When Ag2 Mo3 O16 Te3 (C2, no. 5) is calculated with DD-RSH-CAM+SOC, the calculated smallest direct gap is 4.582 eV. In experiments on Ag2 Mo3 O16 Te3 (C2), the band gap is 2.85 eV. We ran hybrid DFT (HSE06) on As2 Li6 O6 S1 Se1 (R3, no. 146) and found that its calculated smallest direct gap is 3.384 eV and its hole mass (harmonic mean over directions) is 1.812 m_e. When Au1 Pd2 Zn3 (P4/mmm, no. 123) (at 10 GPa) is calculated with DFT (r2SCAN), the lattice constant a is 2.897 Å, the lattice constant c is 9.796 Å, the density is 12.24 g/cm³, the mean distance to the nearest neighbour is 2.603 Å, the shortest distance from Au to its first shell of neighbours is 2.689 Å and the longest distance from Au to its first shell of neighbours is 2.897 Å. When Al1 Ba1 Ge2 In1 (P3m1, no. 156) is calculated with rVV10+U+SOC, the density of states within about 0.2 eV of the Fermi level is 0.134 states/eV per atom. When Ge1 O2 (Ima2, no. 46) (+2% uniaxial strain along [100]) is calculated with DFT (PBEsol) (remark: without LO-TO splitting), the top optical phonon is 949 cm⁻¹. Measurements on unstrained Ge1 O2 (rutile, P42/mnm) find a highest zone-centre phonon of 870 cm⁻¹ (single crystal, B2g, Raman). When Ga3 In3 P1 Sb5 (Cm, no. 8) is calculated with PET-OMat-S+D3(BJ) (machine-learned potential), the shear modulus (Hill average) is 23.37 GPa, the Young's modulus (Hill average) is 60.28 GPa, the highest zone-centre vibration of the computed cell is 314.5 cm⁻¹, the energy of mixing from InGaP2 and InGaSb2 in the Cm structure is 30.88 meV/atom, the Poisson's ratio (Hill average) is 0.290 and the Vickers hardness (empirical estimate) is 3.529 GPa. We ran DFT (r2SCAN) on Mg4 Ra2 S1 Se5 (C2, no. 5) and found that its energy of formation is -1.74 eV per atom. When Mo2 P4 Ta1 Zr1 (Amm2, no. 38) is calculated with PET-OMat-S (machine-learned potential) (remark: without LO-TO splitting), the top optical phonon is 408 cm⁻¹. When Bi2CrAlO6 (R3) (on the lattice of Bi2CrGaO6) is calculated with PBEsol+DMFT, the largest lasting moment of a d shell in the paramagnet is 2.920 μB and the largest instantaneous moment of a d shell is 3.054 μB. We ran hybrid DFT (HSE06) on As3 In4 N1 (R3m, no. 160) (-1.6% biaxial strain in the (0001) plane) and found that its density of states within about 0.2 eV of the Fermi level is 0.066 states/eV per atom, its energy relative to the unstrained cell is 5.152 meV/atom and its mean in-plane stress, positive in tension is -2.079 GPa. When Sr2AsI (R-3m) is calculated with DFT (r2SCAN) (remark: without LO-TO splitting), the top optical phonon is 153 cm⁻¹. We ran hybrid DFT (HSE06) on Cu1 Fe1 N1 (P4/nmm, no. 129) (remark: doubtful) and found that its lowest optical phonon at the zone centre (negative if imaginary) is 85.43 cm⁻¹. We ran SCAN+rVV10 on K2Li2TiSe4 (C222) and found that its volume is 26.3 Å³ per atom. When Hf1 S1 Se3 Ti1 (P3m1, no. 156) (at 1.5 GPa) is calculated with r²SCAN+rVV10, the density of states within about 0.2 eV of the Fermi level is 0.111 states/eV per atom. We ran DFT (PBEsol) on NaBO2 (Cmc21) (+3% uniaxial strain along [010]) (remark: without LO-TO splitting) and found that its top optical phonon is 1435 cm⁻¹. When W3Sn (Pm-3n) is calculated with hybrid DFT (HSE06), the calculated band gap is 0.00 eV. We ran DFT (r2SCAN) on zinc blende HgS (+2% biaxial strain in the (001) plane) and found that its lowest optical phonon at the zone centre (negative if imaginary) is 142.0 cm⁻¹. When S4 Se6 Ti2 V3 (P3m1, no. 156) is calculated with r²SCAN+rVV10, the net moment is 0.21 μB per atom. When Co1 Ir1 W2 (P4/mmm, no. 123) is calculated with PET-OMat-S (machine-learned potential), the elastic constant C44 is 183.6 GPa, the Poisson's ratio (Hill average) is 0.298, the longitudinal speed of sound in a polycrystal is 5.163 km/s, the transverse speed of sound in a polycrystal is 2.769 km/s and the elastic Debye temperature is 380.2 K. When Ba1 P2 Sr1 Zn1 (Cmc2_1, no. 36) is calculated with DFT (PBEsol), the bulk modulus is 49 GPa. We ran DFT (r2SCAN) on Rh9 Ta2 Zr1 (P-3m1, no. 164) (-2% uniaxial strain along [11-20]) and found that its mean transverse strain is 0.502 %. We ran SevenNet-0 (machine-learned potential) on B1 Hf2 Ru6 (Fm-3m, no. 225) and found that its lowest optical phonon at the zone centre (negative if imaginary) is 62.85 cm⁻¹. When LuNi2Si2 (I4/mmm) is calculated with PET-OMat-S (machine-learned potential), the volume is 14.5 Å³ per atom. When Ag2Cu2TiTe4 (I-42m) (-0.75% biaxial strain in the (001) plane) is calculated with DFT (PBEsol), the calculated band gap is 0.98 eV.